First-principles data

We ran RPBE on a (001)-oriented Pd₂LiNa₂ surface in I4/mmm and found that its DFT (RPBE) adsorption energy for H* is 0.04 eV, its energy of adsorption of CO (GGA-RPBE) is -0.14 eV and its RPBE adsorption energy of H relative to that of CO is 0.18 eV. We ran r2SCAN+rVV10, without spin-orbit coupling, over all directions on Pb₄Ca₃Se₇ in R3 and found that its effective mass of electrons is 0.38 m0. We ran DFT-r2SCAN on the (121) surface of AgTiO2F in Ima2 and found that its surface energy σ is 0.74 J/m2. When Sb₃NF₆ in Pbcm is calculated with r2SCAN+rVV10, the volume is 15.3 A^3/atom. When PbPd₆Pa in P4/mmm is calculated with DFT-r2SCAN, the incompressibility is 150 GPa. When BiLa₃O₇ in Cmcm is calculated with DFT-r2SCAN, the net spin moment is 0.00 μ_B/atom. We ran r2SCAN+rVV10 on a (0001)-oriented Zr₃C₂ surface in P3̄m1 and found that its surface energy σ is 1.75 J/m2. When ReCs₂₀As₃S₁₆F₈ in Amm2 is calculated with DFT-r2SCAN, the formation energy from the elements is -1.62 eV per atom. When Zr5Ge4 in P1 (temperature: 1200) is calculated with PET-MAD, the spread in axial thermal expansivity (largest minus smallest) from 300 to 1200 K, by molecular dynamics with a foundation-model potential is 1.3 ×10⁻⁶ K⁻¹. When KVTeO6 in P-31c is calculated with DFT-HSE06, the calculated energy band gap is 3.03 eV. We ran r2SCAN+rVV10 on a (010)-oriented CuZnGa₂AlNH₃Se₅S surface in Pmn2₁ and found that its surface energy σ is 0.20 J/m2. We ran DFT-r2SCAN on CuSbF6 in Fm-3m and found that its shear modulus of elasticity is 16 GPa and its Young's modulus (Y) is 45 GPa. When NiZnSi₂O₆ in C2/c is calculated with r2SCAN+U, the volume is 10.2 A^3/atom. We ran r2SCAN+rVV10 on stannic sulfide in I4̄2d and found that its Eb (hydrogenic donor) is 58.9 meV, its effective donor Bohr radius aD is 13.5 Å and its ε_static (point-charge screening) is 9.2. We ran DFT-r2SCAN on a (0001)-oriented CuPt₄B₂ surface in P3̄m1 and found that its surface energy σ is 1.57 J/m2. We ran DFT-r2SCAN on gadolinium digermanate in P4₁2₁2 and found that its incompressibility is 142 GPa. When Zr₆GeTa₂O₁₈ in C2/c is calculated with DFT-r2SCAN, the formation energy from the elements is -3.37 eV per atom. We ran DFT-HSE06 on HgF₂·H₂O in P1̄ and found that its calculated energy band gap is 3.62 eV. When interstitial H in MoCrB2 in I41md is calculated with DFT (LDA), the E_bind (single H interstitial) is -0.69 eV, the V(host + one H atom) − V(host) is 2.4 Å3 and the change in total magnetization of the cell upon insertion of one H atom is 0.00 μB. We ran an estimate of Ce³⁺'s light (PBEsol ΔSCF and a learned potential's force constants) on Hf₃Ca₂O₈ in C2/m and found that its Ce(III) luminescence Stokes shift (est.) is 0.60 eV and its estimated FWHM of each of the two Ce³⁺ emission bands at room temperature is 320 meV. We ran r2SCAN+U on Cu3TiTa3O11 in R-3c and found that its formation energy from the elements is -2.54 eV per atom. We ran DFT-r2SCAN on La₂₃TcO₄₇F in Pm and found that its formation energy from the elements is -3.05 eV per atom. When InScCu₂O₄ in P2/m is calculated with DFT-HSE06, the calculated Eg^dir is 2.87 eV, the calculated E_gap with SO coupling is 2.72 eV, the mass per unit volume is 5.48 g/cm³ and the energy above the lowest-energy combination of other phases is 19 meV/atom. We ran DFT-r2SCAN on a (112̄0)-oriented wurtzite beryllium telluride surface in P6₃mc and found that its ionization energy is 5.51 eV.